How well do first-principles methods describe ZrCuSiAs-type LaZnAsO?

### Lattice constant c
| source | value | notes |
|---|---|---|
| hybrid DFT (HSE06) | 9.127 Å | calculated |
| DFT (r2SCAN) | 9.108 Å | calculated |
| lab | 9.07 Å | - |

### Band gap
| source | value | notes |
|---|---|---|
| G0W0 with spin-orbit coupling | 1.51 eV | calculated |
| hybrid DFT (HSE06) | 1.31 eV | calculated |
| DD-r2SCANH with spin-orbit coupling | 1.36 eV | calculated |
| DD-RSH-CAM | 1.61 eV | calculated |
| DFT (LDA) | 0.41 eV | calculated |
| TASK | 1.40 eV | calculated |
| r2SCAN+rVV10 | 0.84 eV | calculated |
| DFT (PBEsol) | 0.45 eV | calculated |
| LAK | 1.08 eV | calculated |
| an optimally tuned hybrid with spin-orbit coupling | 1.30 eV | calculated |
| DFT (r2SCAN) | 0.88 eV | calculated |
| DD-RSH-CAM with spin-orbit coupling | 1.46 eV | calculated |
| DD-r2SCANH | 1.42 eV | calculated |
| GW (G0W0@r2SCAN) | 1.61 eV | calculated |
| lab | 1.5 eV | tetragonal ZrCuSiAs-type, quoted from earlier work |

### Lattice constant a
| source | value | notes |
|---|---|---|
| hybrid DFT (HSE06) | 4.095 Å | calculated |
| DFT (r2SCAN) | 4.09 Å | calculated |
| lab | 4.1 Å | - |
| lab | 4.096 Å | single crystal, single-crystal X-ray diffraction |
| lab | 4.103 Å | powder, X-ray diffraction |
| lab | 4.095 Å | powder |